Simulation summary

We ran r2SCAN+D3(BJ) on In2AsPSe8 [P1] and found that its reciprocal of the direction-averaged inverse hole effective mass is 0.651 m_0, its Voigt–Reuss–Hill shear modulus is 8.14 GPa, its isotropic Young's modulus in the Voigt–Reuss–Hill (VRH) scheme is 21.24 GPa and its Poisson's ratio (Voigt–Reuss–Hill average) is 0.305.

We ran r2SCAN on In$_2$N$_4$ScY [P4mm, No. 99] (biaxially strained by -1% in the (001) plane) and found that its lowest zone-center optical phonon frequency (negative if imaginary) is 108.2 1/cm.

We ran PBEsol on BeCdTe$_4$Zn$_2$ [R3m, No. 160] (remark: doubtful) and found that its ε$_s$ is 11.0.

When wurtzite ZnO [P63mc] (-2.25% biaxial strain in the (10-10) plane, other dimensions held) is calculated with TASK, the calculated band-gap energy is 2.16 eV. As measured, unstrained ZnO (P63mc) has a band gap of 3.2 eV (bulk).

We ran r2SCAN on CoPd$_2$Pt$_2$ [I4mm, No. 107] (remark: without LO-TO splitting) and found that its highest optical phonon frequency at Γ is 243 1/cm.

We ran PBEsol on CdHg$_2$Se$_5$Zn$_2$ [R3m, No. 160] and found that its elastic tensor component C$_{44}$ is 15.83 GPa, its Poisson's ratio (Voigt–Reuss–Hill average) is 0.354, its speed of sound (longitudinal, polycrystalline) is 3.452 km/s, its shear sound speed (polycrystalline) is 1.642 km/s and its θ$_D$ from elastic constants is 185.6 K.

When Ni$_{10}$SiSn [C2/m, No. 12] is calculated with N12 (remark: doubtful), the formation enthalpy is -0.27 eV per atom.

When HfSi$_4$Zr$_7$ [Amm2, No. 38] is calculated with PET-MAD-S 1.6 (machine-learned potential), the formation enthalpy is -0.83 eV per atom.

We ran r2SCAN+D3(BJ)-ATM+SOC on AsLa$_4$PSb$_2$ [P2/m, No. 10] (+1% strain along [001], no Poisson relaxation) and found that its electronic density of states near the Fermi level (within about 0.2 eV) is 0.082 states/eV per atom.

We ran MACE-MPA-0 (machine-learned potential) on Nb4Ru3Mo2 [P-3m1] (remark: without LO-TO splitting) and found that its highest optical phonon frequency at Γ is 235 1/cm.

We ran TM on TaMo2SiC4 [P3m1] and found that its formation enthalpy is 0.13 eV per atom.

When ZrSiC2 [P63mc] is calculated with PBEsol, the effective mass of electrons is 0.21 m_0.

When Hg$_2$STe [Pmn2$_1$, No. 31] (P = 1.5 GPa) is calculated with r2SCAN, the unit cell dimension a is 4.373 angstrom, the b-axis length is 8.753 angstrom, the c lattice constant is 6.165 angstrom, the density is 7.893 g cm⁻³, the ⟨d$_{NN}$⟩ is 2.608 angstrom and the average Hg-site bond length (4 nearest neighbors) is 2.685 angstrom.

When Ti4Si3Ge [Cm] is calculated with PET-MAD-S 1.6 (machine-learned potential), the shear sound speed (polycrystalline) is 4.176 km/s and the θ$_D$ from elastic constants is 558.1 K.

We ran RPA@r2SCAN on MoNb$_2$Ti [F$\bar{4}$3m, No. 216] and found that its formation enthalpy is 0.01 eV per atom.

When HgInSc$_2$ [Fm$\bar{3}$m, No. 225] is calculated with BEEF-vdW, the volume is 22.7 Å³/atom.

We ran PET-OMat-S (machine-learned potential) on CuHfSi$_2$ [P4/nmm, No. 129] (biaxially strained by -1.2% in the (001) plane) and found that its lowest zone-center optical phonon frequency (negative if imaginary) is 101.5 1/cm.

We ran LDA on BGaP$_2$ [R3m, No. 160] (ε_[1$\bar{1}$00] = +3%, uniaxial) and found that its volume is 15.8 Å³/atom.

We ran HSE06 on Al$_2$B$_2$N$_5$Y [Imm2, No. 44] and found that its volume is 9.4 Å³/atom.

When Li$_3$S$_3$SeV [R3m, No. 160] is calculated with PBEsol, the lowest zone-center optical phonon frequency (negative if imaginary) is 60.48 1/cm, the average ε$_∞$ is 3.382, the orientationally averaged refractive index in the long-wavelength limit is 1.839 and the n$_e$ − n$_o$ is 0.041.

When wolframite-type nickel molybdate (biaxially strained by +1% in the (010) plane) is calculated with optB88-vdW (remark: not the ground state), the max. atomic spin moment m$_s$ is 1.524 μ_B. In the lab, unstrained NiMoO4 (C2/m) shows an ordered moment of 1.62 μB (for Ni, 1.5 K, neutron powder diffraction).

We ran HSE06 on TaNb5Si2 [P-4m2] and found that its volume is 16.4 Å³/atom.

When Cu$_2$HfS$_4$Zn [I$\bar{4}$2m, No. 121] is calculated with TASK (remark: doubtful), the effective mass of electrons is 0.70 m_0.

We ran HSE06 on In3SbSe2 [I4/mmm] (+2.4% uniaxial strain along [110], other dimensions held) and found that its calculated band-gap energy is 0.00 eV.

When Ba$_2$PtSe [P4/mmm, No. 123] is calculated with PET-MAD-S 1.6 (machine-learned potential), the formation enthalpy is -1.55 eV per atom.

We ran WC on AlCaCu$_2$ [R$\bar{3}$m, No. 166] and found that its electronic density of states near the Fermi level (within about 0.2 eV) is 0.431 states/eV per atom and its Fermi-surface average of v$_F$ is 7.431 10⁵ m/s.

When HfPTi [P$\bar{6}$2m, No. 189] is calculated with HSE06, the volume is 15.9 Å³/atom.

When AgCuHgS$_4$Sn [I$\bar{4}$, No. 82] is calculated with PET-OMat-S (machine-learned potential), the volume is 23.5 Å³/atom.

When Li12SbAs3 [Pm-3m] is calculated with r2SCAN, the reciprocal of the direction-averaged inverse hole effective mass is 0.342 m_0 and the mixing energy relative to Li$_3$Sb and Li$_3$As in the Fm$\bar{3}$m structure is 9.971 meV atom⁻¹.

When Hf$_3$Nb$_3$Pd$_2$ [Immm, No. 71] is calculated with SevenNet-l3i5 (machine-learned potential), the θ$_D$ from elastic constants is 177.1 K.

We ran PBEsol on AlRh$_2$W [P4/mmm, No. 123] and found that its volume is 13.8 Å³/atom.

We ran LAK on ScSbO4 [Cmmm] and found that its formation enthalpy is -2.69 eV per atom.